Calculated properties

With r2SCAN, we obtain for CsCl-type RhGa a resistivity at 300 K of a square wire 8 nm wide in r2SCAN, with any correction for spin-orbit coupling of 38.3 μΩ cm, a Drude lifetime of the electrons at 300 K in r2SCAN, with any correction for spin-orbit coupling of 13.7 fs, a phonon-limited resistivity at 77 K by Ziman's formula in r2SCAN, with any correction for spin-orbit coupling of 2.35 μΩ cm, a plasma energy in r2SCAN, with any correction for spin-orbit coupling of 5.28 eV, a rise of the phonon-limited resistivity with temperature at 300 K in r2SCAN, with any correction for spin-orbit coupling of 0.352 % per K and a ratio of the highest to the lowest resistivity by direction in r2SCAN, with any correction for spin-orbit coupling of 1.00.
Calculations on rock-salt baria in Fm-3m with r²SCANh (remark: without LO-TO splitting) yield a top optical phonon of 110 cm-1. Experimentally, it has a highest zone-centre phonon of 146 cm⁻¹ (infrared TO mode).
Calculations on Ti2V3C5 in C2/m with r2SCAN yield a net moment of 0.00 μB/atom.
Calculations on Bi1 N1 Zr3 in Cmcm with r2SCAN yield a volume of 19.0 Å³/atom.
Calculations on Ca2 Ge3 O8 in C2/m with r2SCAN yield a volume of 11.7 Å³/atom.
Calculations on In1 O8 Rb1 W2 in P-3m1 with r²SCAN with independent particles and HSE06's gap, at 589 nm yield a birefringence at 589 nm, if that lies below the direct gap of 0.039 and a refractive index at 589 nm, if that lies below the direct gap of 1.73.
With r2SCAN, we obtain for Hf4 N5 (001) in I4/m a work function of 2.75 eV.
Calculations on Ga1 Ge5 Ni1 Sc2 in Amm2 with r2SCAN yield a spread of the superconducting gap over the Fermi surface in r2SCAN, with any correction for spin-orbit coupling of 50 %, a London penetration depth without defects of 54 nm, a coherence length without defects in r2SCAN, with any correction for spin-orbit coupling of 591 nm, a product of λ and the phonons' mean square energy in r2SCAN, with any correction for spin-orbit coupling of 166 meV² and a logarithmic mean energy of the phonons that couple in r2SCAN, with any correction for spin-orbit coupling of 16.2 meV.
Calculations on ThTc2Al10 in Cmcm with r2SCAN yield a calculated band gap of 0.00 eV.
Calculations on strontium zirconium trioxide in Pnma with PBE0 yield a calculated least direct gap of 6.12 eV, a density of 5.46 g/cm³ and an energy above competing phases of -36 meV/atom. Experiment gives it a density of 5.45 g/cm³.
With r2SCAN, we obtain for Ag1 In1 Te3 Zn1 (001) in C222 a surface energy of 0.28 J/m2.
With r2SCAN, we obtain for Ca2 F8 La1 Na1 in I4/mmm a calculated band gap of 7.57 eV.
Calculations on Hf1 S1 Si1 in P4/nmm with optB86b-vdW yield a volume of 16.5 Å³/atom. Measurements on it find a volume of 16.52 Å³/atom (diffraction).
Calculations on Al4 Fe3 Mn2 in I4/mmm with r2SCAN yield a mean linear thermal expansion at 300 K in the full quasi-harmonic approximation by r2SCAN of 12.2 10⁻⁶/K, a share of the positive part of the expansion at 300 K that modes with a negative Grüneisen parameter cancel, by r2SCAN of 0.00 % and a mismatch between 21 × 10⁻⁶/K and the mean linear thermal expansion at 300 K by r2SCAN of 9.4 10⁻⁶/K.
With r²SCAN+rVV10, we obtain for Cd1 Lu1 Rb1 Te3 (041) in Cmcm a surface energy of 0.41 J/m2.
With r2SCAN, we obtain for the (0001) surface of DyFe2Al in P-3m1 a surface energy of 1.73 J/m2.
Calculations on stillwellite-type lead borophosphate with r2SCAN yield a net moment of 0.00 μB/atom.
Calculations on Cr1 La1 O6 P1 in Cc (temperature: 300) with Boltzmann equation in the hybrid HSE06 yield a mean width of the phonons, as a share of their frequency, at 300 K by the Boltzmann equation in HSE06 of 3.04 % and a share of the lattice thermal conductivity that is tunnelling between modes at 300 K by the Boltzmann equation in HSE06 of 15.61 %.
Calculations on Cu1 I4 Na5 in I4/mmm (temperature: 300, bands: hse06, carriers: holes, doping: 19) with AMSET (r²SCAN's bands fitted to HSE06's, with spin-orbit coupling) yield a mobility of holes at 300 K by AMSET of 6.04 cm²/(V s), a mobility of holes at 300 K by AMSET along the second-best axis of 9 cm²/(V s), a share of polar phonons in the pure crystal's scattering of holes at 300 K of 99 %, a rate at which polar phonons scatter holes in the pure crystal at 300 K of 335.5 per ps, a mobility with 10¹⁹ holes per cm³ at 300 K by AMSET of 15 cm²/(V s) and a conductivity with 10¹⁹ holes per cm³ at 300 K by AMSET of 25 S/cm.
Calculations on As4 S3 Y8 in C2/m with r2SCAN yield a coherence length without defects in r2SCAN of 2840 nm, a London penetration depth without defects in r2SCAN of 75 nm, a product of λ and the phonons' mean square energy in r2SCAN of 151 meV² and a logarithmic mean energy of the phonons that couple in r2SCAN of 17.7 meV.
Calculations on Ag1 Ga1 Mg1 Te3 in Cm with r²SCAN+rVV10 yield an energy of formation of -0.51 eV/atom.
With r2SCAN, we obtain for rock-salt thorium nitride in Fm-3m a shear modulus of 91 GPa and a Young's modulus of 236 GPa.
With r2SCAN, we obtain for zeta-dimanganese nitride a largest atomic moment of 3.20 μB, a magnetisation of 0.00 T, a size of the spin polarisation at Fermi level of 0.00 % and a lead of parallel spins over the best other order of -184 meV per magnetic atom. When it is measured, the ordered moment is 1.6 μB (orthorhombic, for Mn, 120 K).
Calculations on Ac1 Mn2 O6 in P-31m with r2SCAN yield a density of 6.34 g/cm³, an energy above competing phases of 31 meV/atom, a cohesive energy of 5.43 eV/atom and a states at Fermi level of 0.44 per eV per atom.